We ran r2SCAN on BeMgTe₂ (I4̄2d, no. 122) and found that its theoretical VBM–CBM gap is 2.6 eV.

We ran HSE06 on γ-Si₃N₄ and found that its volume per atom is 8 A^3/atom. When Si3N4 (P63/m) is measured, the volume is 10.39 Å³/atom (200 K, diffraction).

When beta-MoMgO₄ is calculated with r²SCAN with independent particles and HSE06's gap, the Abbe number is 32.3, the polarization-dependent absorption edge shift is 0.21 eV, the IPA optical dielectric constant is 3.66, the theoretical maximum solar cell efficiency for a film 500 nm thick is 0.0 % and the optical absorption coefficient α at 589 nm is 0.00 per μm.

We ran Boltzmann equation in the hybrid HSE06, with Bi's mass set to 70 on Ga₂BiS₄ (P4/nnc, no. 126) (temperature: 300, mass of: Bi, mass: 70.0) and found that its average κ_L at 300 K (HSE06 BTE, one element's mass modified) is 4.71 W m-1 K-1, its largest eigenvalue of the κ_l tensor at 300 K (Peierls–Boltzmann equation, HSE06, mass of one species rescaled) is 6.66 W m-1 K-1, its lattice thermal conductivity along the least conductive direction at 300 K (BTE, HSE06, atomic mass of one element changed) is 3.73 W m-1 K-1, its phonon thermal conductivity anisotropy (highest/lowest direction) at 300 K from the Boltzmann equation in HSE06, with mass substitution on one element is 1.78, its directionally averaged lattice thermal conductivity of the isotopically pure crystal at 300 K from the Boltzmann transport equation using HSE06, with an altered atomic mass for one element is 4.79 W m-1 K-1 and its HSE06-BTE average phonon linewidth normalized by frequency at 300 K with mass substitution on one element is 1.65 %.

When TaTiCaNaO₆ (Pc, no. 7) is calculated with HSE06, the theoretical smallest direct band-gap energy E_g,dir is 4.14 eV.

When the (101) face of Rb₂Te₃ (Pnma, no. 62) is calculated with r2SCAN, the specific surface energy is 0.2 J/m2.

We ran HSE06 on FeSi-type RuSi (P2₁3, no. 198) (temperature: 300) and found that its component of the lattice thermal conductivity tensor along c at 300 K (DFT-HSE06, BTE) is 19.62 W m-1 K-1.

When the (013) surface of Y3NiSn2 (Pnma) is calculated with r²SCAN+rVV10, the specific surface energy is 1.2 J/m2.

We ran time-dependent r²SCAN on Al₅CuTi₂ (Pbam, no. 55) and found that its main peak position of the TDDFT energy-loss function is 16.9 eV.

When Ge₅Te₆ (R3̄, no. 148) is calculated with HSE06, the total magnetic moment per atom is 0.0 μB per atom.

We ran r2SCAN on Pt₃Cu₃S₈ (R3̄m, no. 166) and found that its total magnetic moment per atom is 0.0 μB per atom.

When KOsO3 (Pm-3m) is calculated with r2SCAN, the modulus of rigidity is 119 GPa and the Young's modulus of elasticity is 301 GPa.

We ran r²SCAN, for the best-conducting or the mean polarisation on Ni₃YSi₂ (P6/mmm, no. 191) (remark: above a zero of ε1 at 1.98 eV that is too damped to count) and found that its lowest plasmon resonance energy (max-conductivity or avg. polarization) is 18.33 eV.

When TmTaB4 (P6/mmm) is calculated with r2SCAN, the mean imaginary relative permittivity ε″ due to interband transitions in the 800–2500 nm range is 25.1, the mean absorption cross section per unit volume of a small sphere in water at wavelengths from 700 to 1350 nm is 4.9 μm² per μm³ and the mean absorption cross section per unit volume of a small sphere in water at wavelengths from 400 to 700 nm is 13.7 μm² per μm³.

When Y2AgZn16 (R3m) is calculated with r2SCAN, the ΔH_f is -0.3 eV/atom.

When GaZnPS (R3m, no. 160) is calculated with HSE06+D3, the total magnetic moment per atom is 0.0 μB per atom.